Computed values

With MEAM (force field), we obtain for Co1 Fe1 Ni1 (space group No. 156) a volume of 11.3 Å³ per atom.

With Tersoff (force field), we obtain for C3 Si5 (space group No. 215) (-1.5% (001) biaxial strain) a volume of 12.3 Å³ per atom.

Calculations on Ag2CoIn3Sn2 (space group Pm) with GGA-PBE yield a volume of 22.4 Å³ per atom.

Calculations on Ag3 Cu3 Sn2 (space group No. 6) with GGA-PBEsol yield a volume of 16.1 Å³ per atom.

With PBE+D3(BJ), we obtain for Cd1 Mg1 Te2 (space group No. 115) a volume of 34.4 Å³ per atom.

As measured, Cr3Ir (Pm-3n) has a volume of 12.71 Å³/atom (diffraction). Calculations on A15 Cr3Ir with PET-OMAD-S (machine-learned potential) yield a volume of 12.1 Å³ per atom.

With PET-OMat-S (machine-learned potential), we obtain for In9 La2 Mg1 (space group No. 164) a volume of 26.9 Å³ per atom.

Calculations on Bi1 Sb3 Te6 (space group No. 160) with CHGNet 0.3.0+D3(BJ) (machine-learned potential) yield a volume of 32.0 Å³ per atom.

As measured, unstrained La2ZnTiO6 (P21/c) has a volume of 12.33 Å³/atom (diffraction). Calculations on La2ZnTiO6 (space group R-3) (-1% biaxial strain in the (0001) plane) with CHGNet 0.3.0 (machine-learned potential) yield a volume of 12.5 Å³ per atom.

With rev-vdW-DF2, we obtain for Ge1 Si2 Ti2 Zr1 (space group No. 65) a volume of 16.4 Å³ per atom.

Calculations on In2Ga2SeTe3 (space group Pmm2) with GGA-PBEsol yield a volume of 25.7 Å³ per atom.

Calculations on Fe1 Ge1 Ir2 Ni4 (space group No. 123) (-1% (100) biaxial strain) with GGA-PBE yield a volume of 12.3 Å³ per atom.

Calculations on Cu1 Ta1 (space group No. 221) (P4/mmm starting geometry) with r²SCAN yield a volume of 14.9 Å³ per atom.

With GGA-PBE, we obtain for Li1 Na1 Nb1 O6 Ta1 (space group No. 146) (+3.6% (0001) biaxial strain) a volume of 12.3 Å³ per atom.

Calculations on CuCd2Al (space group Pm) with MACE-MPA-0 (machine-learned potential) yield a volume of 18.6 Å³ per atom.

With MACE-MPA-0 (machine-learned potential), we obtain for K1 O6 Sc1 Zr2 (space group No. 25) a volume of 14.8 Å³ per atom.